Calculated properties

We ran r2SCAN+rVV10 on AgLaBaSeS<sub>2</sub> in Cmcm (remark: without LO-TO splitting) and found that its ω<sub>max</sub>(Γ) is 253 cm^-1.
We ran r2SCAN+rVV10 on CdBaSbF in P4/nmm (remark: without LO-TO splitting) and found that its ω<sub>max</sub>(Γ) is 235 cm^-1.
When SnGeTe2 in Pnma is calculated with r2SCAN+rVV10 (remark: has imaginary modes; without LO-TO splitting), the ω<sub>max</sub>(Γ) is 186 cm^-1.
When RbScHBP2O9 in P-1 is calculated with r²SCAN (remark: without LO-TO splitting), the ω<sub>max</sub>(Γ) is 3710 cm^-1.
We ran PBEsol+U on LiAg3Ru2O6 in C2/m (remark: without LO-TO splitting) and found that its ω<sub>max</sub>(Γ) is 655 cm^-1.
We ran r2SCAN+rVV10 on Al<sub>2</sub>GeTe in I-42d (remark: without LO-TO splitting) and found that its ω<sub>max</sub>(Γ) is 390 cm^-1.
We ran r2SCAN+U on K2NiF4-type CoLaSrO<sub>4</sub> in I4mm (remark: without LO-TO splitting) and found that its ω<sub>max</sub>(Γ) is 575 cm^-1.
We ran r2SCAN+U on FeCsO<sub>2</sub> in Fd-3m (remark: has imaginary modes; without LO-TO splitting) and found that its ω<sub>max</sub>(Γ) is 845 cm^-1.
We ran r²SCAN on CuPbP<sub>2</sub>O<sub>7</sub> in P2<sub>1</sub>/c (remark: without LO-TO splitting) and found that its ω<sub>max</sub>(Γ) is 1171 cm^-1.
We ran r²SCAN on τ-boride Ni<sub>21</sub>Ta<sub>2</sub>B<sub>6</sub> (remark: without LO-TO splitting) and found that its ω<sub>max</sub>(Γ) is 580 cm^-1.
When strontium yttrium ruthenate (Sr<sub>2</sub>YRuO<sub>6</sub>) in P2<sub>1</sub>/c is calculated with r²SCAN (remark: without LO-TO splitting), the ω<sub>max</sub>(Γ) is 758 cm^-1.
We ran PBEsol+U on Cu<sub>3</sub>Sr<sub>2</sub>O<sub>5</sub> in Cmmm (remark: without LO-TO splitting) and found that its ω<sub>max</sub>(Γ) is 585 cm^-1.
When ferroelectric rubidium dihydrogen phosphate is calculated with r²SCAN (remark: without LO-TO splitting), the ω<sub>max</sub>(Γ) is 2630 cm^-1.
When potassium sulfite (K<sub>2</sub>SO<sub>3</sub>) in P-3m1 is calculated with r²SCAN (remark: without LO-TO splitting), the ω<sub>max</sub>(Γ) is 975 cm^-1.
In the lab, BiF5 (I4/m) shows a highest zone-centre phonon of 618 cm⁻¹ (powder, 293 K, infrared spectroscopy). We ran r2SCAN+rVV10 on bismuth pentafluoride (BiF<sub>5</sub>) in C2/c (remark: without LO-TO splitting) and found that its ω<sub>max</sub>(Γ) is 612 cm^-1.
When Ti<sub>4</sub>GeSi<sub>3</sub> in P2<sub>1</sub>/m is calculated with r²SCAN (remark: without LO-TO splitting), the ω<sub>max</sub>(Γ) is 458 cm^-1.
We ran r2SCAN+U on BaMo<sub>3</sub>B<sub>4</sub>O<sub>12</sub> in C2 (remark: without LO-TO splitting) and found that its ω<sub>max</sub>(Γ) is 1378 cm^-1.
When Sn2P3O10 in P21/m is calculated with r²SCAN (remark: has imaginary modes; without LO-TO splitting), the ω<sub>max</sub>(Γ) is 1167 cm^-1.
When Nb<sub>7</sub>TaLi<sub>8</sub>O<sub>24</sub> in R3 is calculated with r²SCAN (remark: without LO-TO splitting), the ω<sub>max</sub>(Γ) is 893 cm^-1.
When Au<sub>3</sub>Ba<sub>3</sub>O in C2/m is calculated with r²SCAN (remark: without LO-TO splitting), the ω<sub>max</sub>(Γ) is 355 cm^-1.
We ran r²SCAN on AgH<sub>3</sub>C<sub>5</sub>O<sub>3</sub>S in P-1 (remark: without LO-TO splitting) and found that its ω<sub>max</sub>(Γ) is 3240 cm^-1.
We ran r2SCAN+U+rVV10 on RhCrBr<sub>6</sub> in C2 (remark: without LO-TO splitting) and found that its ω<sub>max</sub>(Γ) is 285 cm^-1.
When Ir<sub>2</sub>MgBa<sub>3</sub>O<sub>9</sub> in P-3m1 is calculated with r²SCAN (remark: without LO-TO splitting), the ω<sub>max</sub>(Γ) is 736 cm^-1.
We ran r²SCAN on Cr<sub>5</sub>CuSe<sub>8</sub> in F-43m (remark: without LO-TO splitting) and found that its ω<sub>max</sub>(Γ) is 271 cm^-1.
We ran r²SCAN on MoPdBaO<sub>6</sub> in P312 (remark: without LO-TO splitting) and found that its ω<sub>max</sub>(Γ) is 735 cm^-1.
When GaMnLa<sub>2</sub>O<sub>6</sub> in P2<sub>1</sub>/c is calculated with r2SCAN+U (remark: without LO-TO splitting), the ω<sub>max</sub>(Γ) is 691 cm^-1.
When Cs2LuF5 in C2/m is calculated with r²SCAN (remark: without LO-TO splitting), the ω<sub>max</sub>(Γ) is 513 cm^-1.
When RhScMgO<sub>4</sub> in Imma is calculated with r²SCAN (remark: without LO-TO splitting), the ω<sub>max</sub>(Γ) is 647 cm^-1.
When CuCaBaO<sub>3</sub> in C2/m is calculated with r²SCAN (remark: without LO-TO splitting), the ω<sub>max</sub>(Γ) is 532 cm^-1.
When SnP2S6 in R3 is calculated with r2SCAN+rVV10 (remark: without LO-TO splitting), the ω<sub>max</sub>(Γ) is 565 cm^-1.
When CaSb<sub>4</sub>Te<sub>7</sub> in P-3m1 is calculated with r2SCAN+rVV10 (remark: without LO-TO splitting), the ω<sub>max</sub>(Γ) is 213 cm^-1.
When Ag<sub>2</sub>BaSiSeS<sub>3</sub> in Cm is calculated with r²SCAN (remark: without LO-TO splitting), the ω<sub>max</sub>(Γ) is 513 cm^-1.